Within PBEsol+U, RuVO4 (space group Cmmm) (-1% biaxial strain in the (001) plane) is found to have a V/N of 9.9 Å^3/atom.
NTi (-1.2% uniaxial strain along [111]) was studied in GFN1-xTB (tight binding), where its V/N equals 9.1 Å^3/atom. Measurements on unstrained NTi (Fm-3m) find a volume of 9.51 Å³/atom (diffraction).
C₂SiTa (space group P6₃mc, #186) (at 5 GPa) was studied in GGA-PBEsol, where its V/N equals 11.9 Å^3/atom.
Within MACE-MPA-0 (machine-learned potential), Bi₂ClLaO₄ (space group P4/mmm, #123) is found to have a V/N of 18.5 Å^3/atom.
O₂Sn (space group C2/c, #15) was studied in GGA-PBE, where its V/N equals 16.9 Å^3/atom. In experiments on O2Sn (P42/mnm), the volume is 11.97 Å³/atom (diffraction).
Within MACE-MPA-0+D3(BJ) (machine-learned potential), ordered Hf₀.₇₅Ti₀.₂₅O₂ (space group Pmm2, #25) is found to have a V/N of 10.8 Å^3/atom.
HfPtSe₆Ti (space group P3m1, #156) (+4.5% biaxial strain in the (0001) plane) was studied in PBE+D3(BJ), where its V/N equals 23.1 Å^3/atom.
Within GGA-PBEsol, AuNi₂ (space group I4/mmm, #139) (no spin) is found to have a V/N of 12.6 Å^3/atom.
Cr₄O₁₁Sb₂ (space group C2/m, #12) was studied in PBE+U, where its V/N equals 11.8 Å^3/atom.
AsGa₂InP₂ (space group P3m1, #156) (at 6 GPa) was studied in GGA-PBEsol, where its V/N equals 21.1 Å^3/atom.
wurtzite BeSe (space group P6₃mc, #186) was studied in PBEsol+D3, where its V/N equals 16.7 Å^3/atom.
Within GGA-PBE, P₄Si₃ (space group P6₃/m, #176) is found to have a V/N of 21.9 Å^3/atom.